Simulation summary

Cu$_3$Se$_2$ [P$\bar{4}$2$_1$m], (001) plane strained biaxially by -1% by r2SCAN meta-GGA → a 6.268 angstrom, unit-cell parameter c 4.378 angstrom, volumetric mass density 6.731 g/cm³, average nearest-neighbour interatomic distance 2.437 angstrom, minimum first-shell distance around Cu 2.419 angstrom, maximum first-shell bond length around copper 2.618 angstrom; vs measured: unstrained Cu3Se2 (P-421m): a = 6.406, c = 4.279 Å (diffraction); unstrained Cu3Se2 (umangite, tetragonal, P-421m): density = 6.604 g/cm³ (298 K, natural mineral)
Zr4MoC5 [R-3m], +1.6% uniaxial strain along [0001] by r2SCAN meta-GGA → a 3.266 angstrom, unit-cell parameter c 40.77 angstrom, volumetric mass density 6.888 g/cm³, average nearest-neighbour interatomic distance 2.310 angstrom, minimum first-shell distance around Mo 2.244 angstrom, maximum first-shell bond length around molybdenum 2.244 angstrom
PdNi$_3$Si$_4$ [Pm], +2.4% uniaxial strain parallel to [001] by DFT (PBEsol) → a 5.248 angstrom, lattice parameter b 3.301 angstrom, unit-cell parameter c 5.830 angstrom, volumetric mass density 6.492 g/cm³, average nearest-neighbour interatomic distance 2.305 angstrom, minimum first-shell distance around Pd 2.363 angstrom
TiSnSe$_4$ [P2/m], (100) plane strained biaxially by -3% by r2SCAN+D3(BJ) → a 6.247 angstrom, lattice parameter b 3.571 angstrom, unit-cell parameter c 6.355 angstrom, volumetric mass density 5.651 g/cm³, average nearest-neighbour interatomic distance 2.580 angstrom, minimum first-shell distance around Sn 2.661 angstrom
NaCl-type SnTe, at a pressure of 3 GPa by r2SCAN meta-GGA → a 6.245 angstrom, volumetric mass density 6.718 g/cm³, average nearest-neighbour interatomic distance 3.122 angstrom, minimum first-shell distance around Sn 3.122 angstrom, maximum first-shell bond length around tin 3.122 angstrom, dilatation ΔV/V -5.821 %; vs measured: SnTe (Fm-3m) at ambient pressure: a = 6.318 Å; SnTe (rock salt, Fm-3m) at ambient pressure: density = 6.44 g/cm³ (300 K)
ReMoS$_2$Te$_2$ [P3m1] by PBE+D3(BJ) → a 3.277 angstrom, unit-cell parameter c 12.83 angstrom, volumetric mass density 8.369 g/cm³, average nearest-neighbour interatomic distance 2.503 angstrom, minimum first-shell distance around Mo 2.408 angstrom, maximum first-shell bond length around molybdenum 2.706 angstrom
ZrMoS$_4$, nanosheet by DFT (PBE) → a 3.350 angstrom, lattice parameter b 5.930 angstrom, average nearest-neighbour interatomic distance 2.461 angstrom, geometric thickness (center to center of the outermost atoms) 3.188 angstrom, minimum first-shell distance around S 2.435 angstrom, maximum first-shell bond length around sulfur 2.623 angstrom
NbW$_2$MoS$_8$ [P$\bar{6}$m2] by PBE+D3(BJ) → a 3.187 angstrom, unit-cell parameter c 24.04 angstrom, volumetric mass density 6.382 g/cm³, average nearest-neighbour interatomic distance 2.419 angstrom
MnFePd$_6$ [P4/mmm], (001) plane strained biaxially by +1.5% by DFT (PBEsol) → a 5.507 angstrom, unit-cell parameter c 3.764 angstrom, volumetric mass density 10.90 g/cm³, average nearest-neighbour interatomic distance 2.701 angstrom, minimum first-shell distance around Mn 2.723 angstrom, maximum first-shell bond length around manganese 2.754 angstrom
W$_2$TiVO$_8$ [Pmmm], (001) plane strained biaxially by +3% by DFT (PBE) (remark: doubtful) → a 2.910 angstrom, lattice parameter b 6.897 angstrom, unit-cell parameter c 6.808 angstrom, volumetric mass density 7.225 g/cm³, average nearest-neighbour interatomic distance 2.000 angstrom, minimum first-shell distance around Ti 2.000 angstrom
HfZrSnSe$_6$ [P3m1] by PBE+D3(BJ) → a 3.762 angstrom, unit-cell parameter c 18.20 angstrom, volumetric mass density 6.418 g/cm³, average nearest-neighbour interatomic distance 2.692 angstrom
PdNb$_2$S$_3$Se$_3$ [Cm], -1.6% uniaxial strain parallel to [010] by PBE+D3(BJ) → a 12.04 angstrom, lattice parameter b 3.227 angstrom, unit-cell parameter c 10.10 angstrom, volumetric mass density 5.876 g/cm³, average nearest-neighbour interatomic distance 2.458 angstrom, minimum first-shell distance around Se 2.455 angstrom